Calculated properties

We ran vdW-DF-cx on NiAs-type CuSn (P6_3/mmc) (at 6 GPa) and found that its atomic volume is 17.8 Å^3/atom. Experiment gives CuSn (P63/mmc) at ambient pressure a volume of 19.33 Å³/atom (diffraction).